Simulation summary

Compound & Symmetry & Method & Shear modulus [GPa] & Young's modulus [GPa] & Poisson ratio & Density [g/cm³] & Hydrostatic bulk modulus [GPa] & Universal anisotropy index & measured \\
\hline
monoclinic calcium metavanadate & #12 & r2SCAN meta-GGA & 43.4 & 106 & 0.22 & 3.57 & 47.3 & 2.5 & bulk modulus 49.1 GPa (powder, high-pressure synchrotron X-ray diffraction) \\
hexagonal Fe$_3$W$_4$ & #191 & r2SCAN meta-GGA & 98.0 & 261 & 0.33 & 15.5 & 256 & 0.75 & - \\
RhPdCu & P4/nmm & r2SCAN meta-GGA & 74.1 & 198 & 0.34 & 11.2 & 200 & 0.86 & - \\
La7SiBi2N2 & I4/mmm & r2SCAN+rVV10 & 34.1 & 87.2 & 0.28 & 7.23 & 65.4 & 0.39 & - \\
triclinic Ag$_2$Mg$_{13}$ & #2 & r2SCAN meta-GGA & 17.3 & 45.9 & 0.32 & 2.77 & 42.9 & 7.9 & - \\
Pd8Au & I4/mmm & r2SCAN meta-GGA & 46.7 & 129 & 0.38 & 12.7 & 180 & 1.1 & - \\
trigonal S$_6$Ti$_3$V & #163 & r2SCAN meta-GGA & 59.3 & 141 & 0.19 & 3.62 & 75.1 & 0.12 & - \\
rhombohedral Sn$_2$Ta$_3$Ti$_3$ & #155 & r2SCAN meta-GGA & 40.6 & 112 & 0.37 & 10.5 & 147 & 0.91 & - \\
RbAgHfTe3 & P21/m & r2SCAN+rVV10 & 13.8 & 35.5 & 0.29 & 6.57 & 25.4 & 3.5 & - \\
WNiRh & Imm2 & r2SCAN meta-GGA & 119 & 314 & 0.32 & 14.4 & 293 & 1.3 & - \\
cubic O$_9$Pt$_3$Sr$_2$ & #197 & r2SCAN meta-GGA & 43.0 & 108 & 0.25 & 7.51 & 71.5 & 0.76 & - \\
Cs3AsO4 & Pnma & r2SCAN meta-GGA & 12.6 & 33.3 & 0.32 & 4.74 & 30.5 & 0.17 & - \\
monoclinic MnC₆N₂H₄Br₂ & P2₁ & r2SCAN+rVV10 & 6.4 & 16.6 & 0.31 & 2.42 & 11.4 & 6.5 & - \\
triclinic Nd$_6$S$_{17}$Si$_4$ & #2 & r2SCAN meta-GGA & 18.8 & 50.2 & 0.34 & 4.00 & 51.3 & 1.3 & density 4.104 g/cm³ (triclinic, calculated from X-ray cell) \\
α-PbO2-type magnesium fluoride & - & r2SCAN meta-GGA & 53.2 & 136 & 0.28 & 3.22 & 101 & 0.44 & bulk modulus 69 GPa (α-PbO2 type); MgF2 (P42/mnm): shear modulus 53.9 GPa, Young's modulus 138 GPa (298 K), Poisson's ratio 0.27; MgF2 (tetragonal, P42/mnm): density 3.177 g/cm³ (single crystal, 298 K) \\
FePt4 & C2 & r2SCAN meta-GGA & 72.7 & 199 & 0.37 & 18.6 & 245 & 0.49 & - \\
orthorhombic Co$_3$Ga$_3$V$_2$ & #71 & r2SCAN meta-GGA & 97.5 & 244 & 0.25 & 8.36 & 162 & 0.34 & - \\
hexagonal InNiSm & #189 & r2SCAN meta-GGA & 29.6 & 79.9 & 0.35 & 8.64 & 88.2 & 1.3 & - \\
monoclinic SSe$_5$Sn$_4$ & #12 & r2SCAN+rVV10 & 18.5 & 47.2 & 0.28 & 5.62 & 29.4 & 1.8 & - \\
Ag3(PO4)2 & P21/c & r2SCAN meta-GGA & 24.2 & 65.7 & 0.36 & 4.99 & 76.5 & 0.56 & - \\
tetragonal Rh$_3$RuZr$_4$ & #123 & r2SCAN meta-GGA & 34.8 & 98.0 & 0.41 & 9.16 & 179 & 1.3 & - \\
Ta2Rh6B & Fm-3m & r2SCAN meta-GGA & 117 & 308 & 0.32 & 13.3 & 279 & 0.04 & - \\
tetragonal Ni$_4$PtRh & #123 & r2SCAN meta-GGA & 102 & 265 & 0.30 & 12.2 & 226 & 0.65 & - \\
rhombohedral Ir$_2$PdRh$_4$ & #166 & r2SCAN meta-GGA & 153 & 390 & 0.28 & 15.3 & 289 & 0.40 & - \\